Computed values

arsenopyrite-type IrN₂ (+2.4% (010) biaxial strain) was studied in PBEsol, where its strain energy per atom equals 28.40 meV atom⁻¹ and its mean in-plane stress σ_∥ (positive = tensile) equals 19.83 GPa.
CrMo2Rh6Pt3 (C2/m) was studied in r²SCAN, where its D(E) averaged from about 0.4 eV below to about 0.4 eV above E_F equals 0.909 states/eV per atom, its spin polarisation of the electronic states near the Fermi level equals 23.79 %, its highest Γ-point phonon frequency of the simulation cell equals 234.5 cm-1 and its highest spin magnetic moment among all atomic sites equals 3.276 μ_B.
Within mBEEF, V₃GaO₈ (Cm, no. 8) (-3.6% uniaxial strain parallel to [010]) is found to have a computed E_g of 0.2 eV.
AgCu (Pm3̄m, no. 221) (keeping the PdCu lattice) was studied in HSE12s, where its D(E) averaged from about 0.2 eV below to about 0.2 eV above E_F equals 0.231 states/eV per atom.
Within TASK, ZnHg₄SSe₄ (Imm2, no. 44) (keeping the ZnCd₄SSe₄ lattice) is found to have a computed minimum direct energy gap of 0.215 eV.
Ag₂CuSn (Imm2, no. 44) was studied in PBEsol, where its B_0 equals 107 GPa.
Within GFN1-xTB (tight binding), Cu₂ZnCl₄ (P4̄2m, no. 111) is found to have a Voigt–Reuss–Hill shear modulus of 8.26 GPa, a VRH-averaged elastic modulus E of 22.31 GPa, a stiffness matrix element C11 of 29.59 GPa, a stiffness matrix element C12 of 19.13 GPa, a stiffness matrix element C13 of 22.71 GPa and a stiffness matrix element C33 of 38.33 GPa.
Within HSE06, B₃PAsSb (P3m1, no. 156) (+0.8% uniaxial strain parallel to [0001]) is found to have a computed minimum direct energy gap of 2.296 eV.
Within MS0, Ga₃Al₂P₂Bi₃ (R3m, no. 160) is found to have a D(E) averaged from about 0.2 eV below to about 0.2 eV above E_F of 0.051 states/eV per atom.
Within LDA, YTlSSe (P6̄m2, no. 187) is found to have a lowest q = 0 optical phonon frequency ν_opt (minus sign if imaginary) of 37.84 cm-1.
vacancy-ordered double perovskite Cs2PtBr6 (Fm-3m) was studied in PBEsol, where its volume per atom equals 33 Å3/atom.
27R-SiC (+3% uniaxial strain parallel to [11̄00]) was studied in SOGGA, where its strain energy per atom equals 12.98 meV atom⁻¹ and its stress along the uniaxial loading direction (positive for tension) equals 13.45 GPa.
Within r2SCAN+rVV10, Cs₂KIrH₆ (Fm3̄m, no. 225) is found to have an effective mass of electrons of 0.84 m_0.
Li₄SrBi₂ (R3̄m, no. 166) was studied in PET-OMAD-S (machine-learned potential) (remark: without LO-TO splitting), where its top zone-centre optical mode equals 366 cm-1.
MgHgSe₂ (Pmn2₁, no. 31) was studied in r²SCAN, where its volume per atom equals 26 Å3/atom.
SiSn (Cm) (at 6 GPa) was studied in r²SCAN, where its D(E) averaged from about 0.2 eV below to about 0.2 eV above E_F equals 0.043 states/eV per atom.
Ag₂Bi₂O₂SSe (P4mm, no. 99) was studied in HSE06+D3(BJ), where its computed minimum direct energy gap equals 1.589 eV and its hole effective mass m_h* harmonically averaged over directions equals 0.452 m_0.
YCd₂PO₆ (R3̄, no. 148) was studied in PBEsol, where its B_0 equals 187 GPa.
Within HSE06, Cd₅SeTe₄ (R3m, no. 160) (keeping the Hg₅SeTe₄ lattice) is found to have a computed E_g of 1.2 eV. As measured, unstrained Cd5SeTe4 (alloy, F-43m) has a band gap of 1.43 eV (photoluminescence).
Al₄InNAs₄ (Imm2, no. 44) was studied in PBEsol (remark: doubtful: the gap is so narrow that the bands may be inverted), where its hole effective mass m_h* harmonically averaged over directions equals 0.353 m_0.
Within SevenNet-l3i5 (machine-learned potential), MnCo₂Pb₃ (Cmmm, no. 65) (keeping the MnCo₂Sn₃ lattice) (remark: without LO-TO splitting) is found to have a top zone-centre optical mode of 210 cm-1.
Within r²SCAN, BaLa₃Zn₂ (P4mm, no. 99) is found to have a lowest q = 0 optical phonon frequency ν_opt (minus sign if imaginary) of 33.08 cm-1.
La₂CoNi₅Cu₄ (Cmmm, no. 65) was studied in PET-OMat-S (machine-learned potential), where its transverse sound velocity v_t of the polycrystalline aggregate equals 2.426 km s⁻¹ and its Debye temperature from elastic wave velocities equals 329.7 K.
CaS₂ (Cmcm, no. 63) was studied in TM, where its computed minimum direct energy gap equals 1.873 eV.
Within HSE06+D3(BJ), TaZrMoS₆ (P3m1, no. 156) (remark: doubtful: it includes the strain energy of another functional's geometry) is found to have a formation energy of -1.2 eV per atom.
KInCl₄ (I4̄, no. 82) was studied in r²SCAN (remark: doubtful), where its lattice constant c equals 6.024 Å.
hawleyite (CdS) was studied in PBEsol+D3(BJ) (remark: doubtful), where its mean clamped-ion dielectric constant equals 6.390 and its orientationally averaged refractive index in the long-wavelength limit equals 2.528. When it is measured, the electronic permittivity is 5.27 (zincblende) and the refractive index is 2.5 (hawleyite, at 589 nm).
ZrWCoSi₂ (I4̄m2, no. 119) (+3% (110) biaxial strain) was studied in PBEsol, where its D(E) averaged from about 0.2 eV below to about 0.2 eV above E_F equals 0.879 states/eV per atom, its spin polarisation of the electronic states near the Fermi level equals -30.48 %, its highest spin magnetic moment among all atomic sites equals 0.991 μ_B, its strain energy per atom equals 28.28 meV atom⁻¹ and its mean in-plane stress σ_∥ (positive = tensile) equals 9.725 GPa.
MnCo₂Ga₃ (P4/mmm, no. 123) (-1.2% (110) biaxial strain) was studied in HLE17, where its D(E) averaged from about 0.2 eV below to about 0.2 eV above E_F equals 0.559 states/eV per atom, its spin polarisation of the electronic states near the Fermi level equals -8.45 % and its highest spin magnetic moment among all atomic sites equals 3.483 μ_B.
As₂Se₃ (P3̄m1, no. 164) (at 1 GPa) was studied in LDA, where its volume per atom equals 22 Å3/atom. In experiments on As2Se3 (P21/c) at ambient pressure, the volume is 25.93 Å³/atom (diffraction).
Ag₃Al₅ (Amm2, no. 38) was studied in MACE-MPA-0 (machine-learned potential), where its lowest q = 0 optical phonon frequency ν_opt (minus sign if imaginary) equals 61.14 cm-1.
Within PBEsol+DMFT, SnTi₂CGe₂ (I4̄m2, no. 119) is found to have a max. long-lived d moment (PM state) of 0.083 μ_B, an instantaneous d-shell moment (maximum over sites) of 1.528 μ_B and a quasiparticle mass renormalisation of 1.097.